DFT results

NbTiPb2O6 (P4/mmm), at 2.5 GPa / rev-vdW-DF2 / volume: 13.0 Å^3/atom
cubic perovskite AlBiO3 (Pm-3m), at 2.5 GPa / DFT (PBE) / volume: 10.8 Å^3/atom
NbScY2O7 (Cm) / DFT (PBE) / volume: 16.1 Å^3/atom
MoHfO4 (P2_1) / DFT (LDA) / volume: 10.5 Å^3/atom
Pt2Ru2GeSi3 (Pm), +3% biaxial strain in the (001) plane / DFT (PBEsol) / volume: 14.9 Å^3/atom
L12 PdAu3 (Pm-3m) / PET-OMAD-S (machine-learned potential) / volume: 16.3 Å^3/atom
Cr3Mo3Si2 (R32) / DFT (r2SCAN) / volume: 13.0 Å^3/atom
AgNaO (I4/mmm), started as I-4m2 / DFT (LDA) / volume: 16.0 Å^3/atom [lab value: volume 17.43 Å³/atom (diffraction)]